Calculations on CdP2 [Pna21] (-2.4% biaxial strain in the (001) plane) with r²SCAN (remark: without LO-TO splitting) yield a top optical phonon of 471 cm-1. Experiment gives unstrained CdP2 (P43212) a highest zone-centre phonon of 465.7 cm⁻¹ (single crystal, infrared reflectance).
With PET-OMat-S (machine-learned potential), we obtain for HfYB4 [P6/mmm] (remark: without LO-TO splitting) a top optical phonon of 747 cm-1.
Calculations on Au2Pt3 [R-3m] (applied [11-20]–[0001] shear of +3%) with EAM (force field) (remark: without LO-TO splitting) yield a top optical phonon of 153 cm-1.
With GGA-PBEsol, we obtain for ZrMgBaSe4 [P4/nbm] (+1.6% (001) biaxial strain) (remark: without LO-TO splitting) a top optical phonon of 333 cm-1.
With PET-MAD-S 1.6 (machine-learned potential), we obtain for WHfK2O6 [Fm-3m] (remark: without LO-TO splitting) a top optical phonon of 874 cm-1.
With GGA-PBEsol, we obtain for SnRaLiNaSe4 [I-4] (uniaxial [001] strain of +1.2%) (remark: without LO-TO splitting) a top optical phonon of 339 cm-1.
With GGA-PBEsol, we obtain for LiScSn2O6 [R3] (+2.4% uniaxial strain along [0001]) (remark: without LO-TO splitting) a top optical phonon of 661 cm-1.
With HSE03, we obtain for AuKBaF6 [C2] (using the BaAgAuF6 cell parameters) (remark: doubtful: this method may have relaxed the cell to another structure than the given one; without LO-TO splitting) a top optical phonon of 645 cm-1.